Calculated properties

PBEsol gives a Sb atom occupying a Te lattice site (3-fold site) in indium telluride (In$_2$Te$_3$) (space group Cm, monoclinic) (1-in-21 replacement) a theoretical largest energy gap near the Fermi level of 0.262 eV and a theoretical HOMO-LUMO gap of 0.000 eV. As measured, undoped In2Te3 (F-43m) has a band gap of 1.0 eV (298 K).
HSE06 gives a Ga atom occupying a Ni lattice site (4-fold site) in nickel molybdenum oxide (Ni$_2$Mo$_3$O$_8$) (space group P6$_3$mc, hexagonal) (1-in-4 replacement) a theoretical largest energy gap near the Fermi level of 1.776 eV, a theoretical HOMO-LUMO gap of 0.543 eV and a largest local magnetic moment (spin contribution) of 1.759 Bohr magnetons. As measured, undoped Ni2Mo3O8 (polar hexagonal A2Mo3O8 (kamiokite type), P63mc) has a band gap of 1.7 eV (single crystal, optical transmittance).
DD-PBE0 gives a Zn atom occupying a Ca lattice site in CaTeO$_4$ (space group Pbcn, orthorhombic) (1-in-8 replacement) a theoretical largest energy gap near the Fermi level of 5.322 eV and a theoretical HOMO-LUMO gap of 5.322 eV.
M06-SX predicts that a Se atom occupying a S lattice site in AgPS (space group Pnma, orthorhombic) (1-in-8 replacement) has a theoretical largest energy gap near the Fermi level of 0.973 eV and a theoretical HOMO-LUMO gap of 0.973 eV.
r2SCAN+D3(BJ)-ATM gives a Br atom occupying a S lattice site in Cu$_2$ZnSnSSe$_3$ (space group P1, triclinic) (1-in-4 replacement) a theoretical largest energy gap near the Fermi level of 0.288 eV and a theoretical HOMO-LUMO gap of 0.000 eV. In the lab, Cu2ZnSn(S0.25Se0.75)4 (alloy, kesterite, I-4) shows an optical gap of 1.1 eV (film, solar cell absorber, S/(S+Se) ratio by EDS, external quantum efficiency).
DD-r2SCANH predicts that a neutral As vacancy (site 3 of 4) in gallium aluminum arsenide (Ga$_2$AlAs$_3$) (space group R3, rhombohedral) (48-atom supercell) (remark: doubtful) has a theoretical largest energy gap near the Fermi level of 0.918 eV and a cell spin magnetic moment of 1 Bohr magnetons.
PBEsol+D3(BJ) gives P$_2$S$_7$ (space group P$\bar{1}$, triclinic) a theoretical largest energy gap near the Fermi level of 1.940 eV and a theoretical HOMO-LUMO gap of 1.940 eV.
r2SCANh predicts that a neutral Al-on-In antisite (site 1 of 3) in indium gallium aluminum arsenide (In$_3$GaAl$_2$As$_6$) (space group Cm, monoclinic) (36-atom supercell) has a theoretical largest energy gap near the Fermi level of 1.382 eV and a theoretical HOMO-LUMO gap of 1.382 eV.
HSE06 predicts that Cl substituting for Br (site 2 of 6) in RbAg3Br6 (space group P1) (16.7% Cl) has a theoretical largest energy gap near the Fermi level of 2.541 eV.
HSE06 gives a neutral N vacancy (site 4 of 6) in scandium gallium aluminum nitride (ScGa$_4$AlN$_6$) (space group P3m1, trigonal) (36-atom supercell) a theoretical largest energy gap near the Fermi level of 1.367 eV, a theoretical HOMO-LUMO gap of 1.187 eV, a cell spin magnetic moment of 1 Bohr magnetons and a largest local magnetic moment (spin contribution) of 0.149 Bohr magnetons.
HSE06 predicts that the neutral Ar interstitial in cesium magnesium zinc arsenide (CsMg$_2$Zn$_2$As$_3$) (space group P$\bar{4}$m2, tetragonal) (32-atom supercell) has a theoretical largest energy gap near the Fermi level of 1.684 eV and a theoretical HOMO-LUMO gap of 1.684 eV.
LMBJ predicts that an In atom occupying an Al lattice site in ordered Sc$_{0.5}$Ga$_{0.25}$Al$_{0.25}$N (space group P2/m, monoclinic) (1-in-4 replacement) has a theoretical largest energy gap near the Fermi level of 2.336 eV and a theoretical HOMO-LUMO gap of 2.336 eV.